First-principles data

| Compound | Space group | Case | Theory | Remark | Result | measured |
|---|---|---|---|---|---|---|
| Br1 Ho1 O4 W1 | #2 | - | r2SCAN | - | bulk modulus 58 GPa | - |
| O2 Sr1 | #139 | compare: structure | LDA | - | volume in LDA 13.01 Å³ per atom; formation energy in LDA -2.256 eV per atom | volume 13.76 Å³/atom (diffraction), formation enthalpy -633.4 kJ/mol (298 K) |
| ordered Mg0.75Zn0.25O | #221 | - | evGW0 from r2SCAN | - | least direct gap by evGW0 6.71 eV | - |
| As3 B7 Ge3 N7 | #147 | - | HSE06 | - | theoretical least direct gap 1.61 eV; theoretical band gap with spin-orbit coupling 1.14 eV | - |
| Er1 I6 Na3 | #5 | - | HSE06 | 4f levels left out | theoretical least direct gap 4.46 eV; theoretical band gap with spin-orbit coupling 4.04 eV | - |
| K2 O3 Ti1 | #63 | - | r2SCAN+rVV10 | - | formation energy -2.70 eV/atom | formation enthalpy -1610 kJ/mol |
| As2 Ca1 Mg2 | #164 | - | r2SCAN | - | formation energy -1.14 eV/atom | - |
| Nb7 O10 Sr2 | #139 | - | r2SCAN | - | bulk modulus 193 GPa | - |